Calculated properties

1. H3Se2 [P1], at 4 GPa: HSE06+D3 computed minimum direct band gap 3.422 eV, hole effective mass mh* harmonically averaged over directions 0.816 m₀
2. Ti4AuAsC2 [P-6m2, No. 187], using the Ti4AuAsN2 cell parameters: r2SCAN average nearest-neighbour interatomic distance 2.266 angstrom, average distance from the C site to its 6 nearest neighbors 2.128 angstrom
3. vacancy-ordered double perovskite Cs2TeBr6, +1.5% [001] uniaxial strain, lateral dimensions fixed: MGGAC computed band-gap energy 2.73 eV [measured: unstrained Cs2TeBr6 (Fm-3m): optical gap 2.2 eV (optical)]
4. ordered K0.5Rb2.5AuBr2 [C2/m, No. 12]: LDA me* 0.68 m₀
5. Rb2TeO4 [I4/mmm, No. 139]: LDA me* 0.69 m₀
6. Pb3CdSe4 [Amm2, No. 38], 1 GPa: M08-SO (remark: doubtful) extinction coefficient k at 589 nm 0.000
7. In4SeS2 [R-3m], on the lattice of Bi4SeS2: rVV10 DOS within ~0.2 eV of EF 0.450 states/eV per atom
8. GeZrO3 [R3m, No. 160]: r2SCAN hole effective mass mh* harmonically averaged over directions 1.552 m₀, polycrystalline shear modulus in the Voigt-Reuss-Hill approximation 43.22 GPa, polycrystalline Young's modulus (Hill) 115.5 GPa, C11 243.7 GPa, C12 142.4 GPa
9. MnCo6 [C2/m]: HSE06 total magnetic moment per atom 2.06 μB/atom
10. Si6CSn4Ge [P1]: r2SCAN distance from Si to its farthest first-shell neighbor 2.651 angstrom
11. SrAuCdGe2 [I-4m2]: PBEsol V/N 21.7 Å³ per atom
12. Sr2SnH8 [C2/m, No. 12], +2% (001) biaxial strain: HSE06 computed minimum direct band gap 3.478 eV, E_strained − E_unstrained 1.829 meV atom⁻¹, average in-plane normal stress (+ tensile, − compressive) 1.095 GPa
13. ordered In0.125Ga0.625Al0.25P0.25As0.75 [Fmm2, No. 42], -4.5% (001) biaxial strain: r2SCAN hole effective mass mh* harmonically averaged over directions 0.190 m₀, E_strained − E_unstrained 39.20 meV atom⁻¹, average in-plane normal stress (+ tensile, − compressive) -6.425 GPa
14. MgY5Mn3Ni3 [Imm2, No. 44], using the MgSc5Mn3Ni3 cell parameters: PBEsol+DMFT largest paramagnetic-state d-shell local moment at long times 2.498 μB, largest instantaneous d-shell magnetic moment 2.875 μB
15. MgCd2Te3 [Cc, No. 9]: r2SCAN V/N 34.7 Å³ per atom
16. Cr2Ga2SeS5 [Cm], spins alternating (001) planes: LDA total magnetic moment per atom 0.00 μB/atom
17. Y3Fe2Au [P4/mmm]: LDA (remark: doubtful: the cell's symmetry or starting geometry may have kept it from a lower structure) total magnetic moment per atom 0.56 μB/atom
18. ordered Hf0.75Zr0.25S2 [C2/m, No. 12]: rev-vdW-DF2 computed band-gap energy 0.84 eV
19. Ga2SSe2 [C2/m, No. 12]: TASK hole effective mass mh* harmonically averaged over directions 0.548 m₀
20. Lu2AuCu [Pmc2_1, No. 26]: HSE06 computed band-gap energy 0.00 eV
21. TiCr2Pt9 [P4/mmm, No. 123]: HSE06 total magnetic moment per atom 0.61 μB/atom
22. MoCu5 [P-62m], on the lattice of MoNi5: optB88-vdW computed band-gap energy 0.00 eV
23. BeCd2SeTe2 [Imm2, No. 44]: r2SCAN me* 0.14 m₀
24. 4H-GeC [P6_3mc, No. 186], under uniaxial strain of -4.5% in the [0001] direction: GFN1-xTB (tight binding) me* 0.37 m₀